How well do first-principles methods describe K4CoMo4O15 (P-3)?

Volume
- measured: 15.53 Å³/atom (298 K, diffraction)
- calculated, r²SCAN+U: 15.62 Å³/atom